Calculated properties

LiSeS₇ (space group Cm); r2SCAN+D3(BJ); density of states within about 0.2 eV of the Fermi level: 0.262 states/eV per atom
Y₃IrAg₂ (space group P-3m1); PBEsol; density of states within about 0.2 eV of the Fermi level: 0.672 states/eV per atom; shear modulus (Hill average): 34.98 GPa; Young's modulus (Hill average): 93.62 GPa; elastic constant C11: 145.5 GPa; elastic constant C12: 81.36 GPa; elastic constant C13: 65.80 GPa
HfZrZnGa (space group I-4m2); LDA; density of states within about 0.2 eV of the Fermi level: 0.675 states/eV per atom; mean Fermi velocity: 4.194 10⁵ m/s
InGaAl2N3Sb (space group Pm); WC; density of states within about 0.2 eV of the Fermi level: 0.196 states/eV per atom
LaInSb₂Te₆ (space group Imm2); HSE06 (remark: doubtful); density of states within about 0.2 eV of the Fermi level: 0.307 states/eV per atom
CaInAuAl (space group Cmc21); PBEsol; density of states within about 0.2 eV of the Fermi level: 0.340 states/eV per atom; shear modulus (Hill average): 42.75 GPa; Young's modulus (Hill average): 107.1 GPa; Poisson's ratio (Hill average): 0.253; longitudinal speed of sound in a polycrystal: 4.173 km/s; transverse speed of sound in a polycrystal: 2.401 km/s
TaWS3Se (space group P3m1); revTPSS; density of states within about 0.2 eV of the Fermi level: 0.423 states/eV per atom
BaMoRuAs₂ (space group I-4m2); optB86b-vdW; density of states within about 0.2 eV of the Fermi level: 0.983 states/eV per atom
YCo₂NiB (space group P4/mmm); r2SCAN+SOC; density of states within about 0.2 eV of the Fermi level: 0.158 states/eV per atom
Sr₅In (space group R32); LDA (remark: doubtful: the average over energy may be far from the value at the Fermi level itself, and can even change the other way); density of states within about 0.2 eV of the Fermi level: 1.287 states/eV per atom
TaRu₂Ag (space group I-4m2); r2SCAN-L; density of states within about 0.2 eV of the Fermi level: 1.264 states/eV per atom; mean Fermi velocity: 2.224 10⁵ m/s
AuCu (space group Pm-3m); PBEsol; density of states within about 0.2 eV of the Fermi level: 0.300 states/eV per atom; elastic constant C11: 165.3 GPa; elastic constant C12: 172.1 GPa; elastic constant C44: 86.05 GPa
Hf₄RhCd (space group P4/mmm); r2SCAN; density of states within about 0.2 eV of the Fermi level: 0.615 states/eV per atom; Drude plasma energy (mean over directions): 3.796 eV; Drude plasma energy (in the basal plane): 4.321 eV; Drude plasma energy (along c): 2.427 eV; resistivity times mean free path, ρλ (mean over directions): 15.25 10⁻¹⁶ Ω m²; resistivity times mean free path, ρλ (in the basal plane): 12.05 10⁻¹⁶ Ω m²
Pb₂HgSnTe₄ (space group P4mm); BLYP+SOC; density of states within about 0.2 eV of the Fermi level: 0.345 states/eV per atom
SrAuCuSi₂ (space group I-4m2), +0.8% uniaxial strain along [001]; MS2; density of states within about 0.2 eV of the Fermi level: 0.303 states/eV per atom
Ti₃C₂ (space group P-3m1); r2SCAN+SOC; density of states within about 0.2 eV of the Fermi level: 0.666 states/eV per atom
Sr2Mn3As2O2 (space group I-4m2); HSE06; density of states within about 0.2 eV of the Fermi level: 0.091 states/eV per atom; spin polarisation near the Fermi level: -2.97 %; largest spin moment on one atom: 4.360 μB [measured: Sr2Mn3As2O2 (I4/mmm): ordered moment = 3.4 μB (for Mn, 4 K, neutron powder diffraction)]
Ag₄Al (space group C2/m), on the lattice of Ag4In; SCAN; density of states within about 0.2 eV of the Fermi level: 0.286 states/eV per atom
HfSiP₂ (space group Pm); BEEF-vdW; density of states within about 0.2 eV of the Fermi level: 0.036 states/eV per atom
SrScAu₂Ga₂ (space group P-3m1), on the lattice of SrYAu2Ga2; LDA+U; density of states within about 0.2 eV of the Fermi level: 0.479 states/eV per atom
AlGa3N2As2 (space group P3m1), at 4 GPa; r2SCAN+D3(BJ); density of states within about 0.2 eV of the Fermi level: 0.064 states/eV per atom
MgCeSn (space group I4/mmm); LDA+SOC; density of states within about 0.2 eV of the Fermi level: 3.332 states/eV per atom; largest spin moment on one atom: 0.665 μB; largest orbital moment on one atom, in size: 0.815 μB [measured: MgCeSn (Pnma): ordered moment = 1.45 μB (for Ce, 2 K, neutron powder diffraction)]
Co4Pt5 (space group I4/mmm); LDA+SOC; density of states within about 0.2 eV of the Fermi level: 1.106 states/eV per atom; largest spin moment on one atom: 1.715 μB; largest orbital moment on one atom, in size: 0.056 μB
Nb₂PtPd (space group I4/mmm); HSE06; density of states within about 0.2 eV of the Fermi level: 0.563 states/eV per atom; mean Fermi velocity: 6.259 10⁵ m/s